[the study of a defect (r²SCAN, against HSE06's band edges)] Ag2S (space group Cmcm), interstitial H: defect formation enthalpy at mid-gap E_F under the growth conditions most favourable to the defect = 1.43 eV
[r²SCAN+U] iron(III) arsenate (space group I-4): formation energy = -1.5 eV atom⁻¹ [experimental value: FeAsO4 (P21/c): formation enthalpy = -899 kJ/mol, or -1.553 eV/atom (298.15 K, calorimetry)]
[DFT-HSE06] magnesium closo-dodecaborate (space group R3): calculated band gap = 6.2 eV
[DFT-r2SCAN] Hf3 Ni1 S6 (space group R3): bulk elastic modulus = 64 GPa
[r²SCANh] Fe4 O9 Sb2 (space group Pbam): formation energy = -1.7 eV atom⁻¹
[r²SCAN+rVV10] Al1 As2 Ca3 Na1 Se2 (space group C2/c): net magnetization = 0.0 μB per atom
[r²SCAN+rVV10] Be2SnSiAs4 (space group I-4): bulk elastic modulus = 77 GPa
[r²SCAN+rVV10] LiAlSi2N4 (space group Pc): shear modulus G = 132 GPa, modulus of elasticity = 321 GPa
[r²SCAN+rVV10] K5Bi4SbS10 (space group R-3m): net magnetization = 0.0 μB per atom
[r²SCAN+rVV10] Ga1 O1 Sb1 Sr1 (space group Pnma): bulk elastic modulus = 46 GPa
[DFT-r2SCAN] calcium thiosilicate (space group Fd-3m): shear modulus G = 37 GPa, modulus of elasticity = 94 GPa
[r²SCAN+rVV10] Hg3 S2 Se4 Zn3 (space group P-421m): bulk elastic modulus = 56 GPa